Compound	Symmetry	Case	Functional	Result	experiment
titanium sesquioxide	No. 71	-	DFT (r2SCAN)	shear modulus 99 GPa; Young's modulus 255 GPa	Ti2O3 (α-Al2O3 type, R-3c): shear modulus 93.92 GPa (300 K, Hill average of single-crystal constants, ultrasonic pulse)
Ta3Sb	Pm-3n	interstitial H	DFT (r2SCAN)	binding energy of one added H atom 0.11 eV; volume that one added H atom takes up 2.3 Å³; change of the cell's net moment with one H atom added 0.00 μB	-
Ca-Mg-Pd compound CaMgPd	No. 62	(1 0 1)-oriented surface	DFT (r2SCAN)	surface energy 0.8 J/m²	-
actinium protactinium carbide AcPaC₂	No. 166	-	r²SCAN+rVV10	bulk modulus 124 GPa	-
InGa2AlO6	C2/c	-	DFT (r2SCAN)	bulk modulus 182 GPa	-
strontium tungsten oxide Sr₅W₃O₁₄	No. 41	(1 0 0)-oriented surface	DFT (r2SCAN)	surface energy 0.9 J/m²	-
Y-Zr-Pt compound Y₃ZrPt₁₂	No. 123	(1 1 3)-oriented surface	DFT (r2SCAN)	surface energy 1.9 J/m²	-
Os-Ta-Al compound Os₂TaAl	No. 225	-	derived from r²SCAN, and from the RPA on the lowest face (on RPBE's orbitals, with r²SCAN's relaxation)	Griffith toughness by the RPA 1.68 MPa √m	-
Y2ThSiON4	Cmc21	(100) surface	DFT (r2SCAN)	surface energy 1.3 J/m²	-
Sn₃₂GeS₇F₄₈	No. 146	-	DFT (r2SCAN)	calculated band gap 0.8 eV	-
chromium diboride	No. 194	-	DFT (r2SCAN)	shear modulus 252 GPa; Young's modulus 585 GPa	CrB2 (P6/mmm): shear modulus 175 GPa (single crystal, 300 K, rectangular parallelepiped resonance), Young's modulus 540 GPa
zinc silicon nitride	No. 156	-	a calculation of effective masses (r²SCAN on HSE06's structure, without spin-orbit coupling)	distance from the electrons' edge to the other spin's 0.00 eV; electrons' distance to the next band at their edge 4.33 eV; holes' least distance to the next band, among the states near their edge 0.00 eV; hole mass in the lightest direction 1.28 mₑ; hole mass in the heaviest direction 2.39 mₑ; distance from the holes' edge to the other spin's 0.00 eV	-
MgAs₂O₆	No. 162	-	hybrid DFT (HSE06)	magnetic moment 0.0 μB per atom	-
BiTe₂O₅I	No. 38	-	r²SCANh	calculated least direct gap 3.48 eV; calculated band gap with spin-orbit coupling 2.80 eV; density 6.08 g/cm³; energy above competing phases 47 meV/atom	-
NdTiO₃Cl	No. 12	-	HSE06 (on a learned potential's structures, which DFT didn't relax again where its forces were small, with any size correction from that potential's own relaxations, and in HSE06's lattice)	migration barrier for interstitial H along the easiest path, by HSE06 0.56 eV	-
Sr2HfTiO6	P21/c	-	r²SCAN+U	volume 13 Å³ per atom	-
francium cadmium arsenide FrCdAs	No. 129	-	r²SCAN+rVV10	formation energy -0.5 eV per atom	-
calcium gold iodide Ca₃AuI₅	No. 164	(0001)-oriented surface	r²SCAN+rVV10	ionization energy 5.6 eV	-
rock-salt aluminium nitride	-	(1 0 0)-oriented surface	DFT (r2SCAN)	surface energy 1.5 J/m²	-
Rb2LiAlAs2	Ibam	-	r²SCAN+rVV10	calculated band gap 1.9 eV	-
Rb2Cd2BrCl5	Pmc21	-	r²SCAN+rVV10	magnetic moment 0.0 μB per atom	-
Cs₆OTe	No. 11	-	r²SCAN+rVV10	formation energy -0.9 eV per atom	-
W-Ir compound W₃Ir₂₉	No. 221	without spin polarization	DFT (r2SCAN)	volume 14 Å³ per atom	-
potassium beryllium phosphide KBe₄P₃	No. 123	-	DFT (r2SCAN)	formation energy -0.5 eV per atom	-